formula	space group	case	method	cell volume per atom [Å³ per atom]	experiment
AgMgPdSn	F-43m	-	DFT (PBEsol)	17	-
LaCu2	P6/mmm	+1.6% uniaxial strain along [0001]	r2SCAN meta-GGA	21	unstrained LaCu2 (P6/mmm): volume 20.76 Å³/atom (diffraction)
α-Ti	-	-	GFN1-xTB (tight binding)	18	volume 17.64 Å³/atom (diffraction)
wurtzite InN	P63mc	-	AM05	16	volume 15.39 Å³/atom (diffraction)
CaF2	Fm-3m	-	PET-MAD-S 1.6 (machine-learned potential)	14	volume 13.59 Å³/atom (diffraction)
perovskite KMgH3	-	-	PET-MAD-S 1.6 (machine-learned potential)	13	volume 13.04 Å³/atom (diffraction)
Ge3Si	P3m1	-4.5% biaxial strain in the (0001) plane	r2SCAN meta-GGA	20	-
zinc-blende CuBr	-	-	MACE-MPA-0 (machine-learned potential)	24	volume 23.03 Å³/atom (diffraction)
rutile SnO2	-	-	DFT (PBEsol)	12	volume 11.92 Å³/atom (diffraction)
body-centered cubic Au	-	-	r2SCAN meta-GGA	18	Au (Fm-3m): volume 16.96 Å³/atom (diffraction)
wurtzite AlN	-	-1.2% uniaxial strain along [1-100]	DFT (PBE)	11	unstrained AlN (P63mc): volume 10.43 Å³/atom (diffraction)
rock-salt NbC	Fm-3m	at 2.5 GPa	DFT (PBE)	11	NbC (Fm-3m) at ambient pressure: volume 11.16 Å³/atom (diffraction)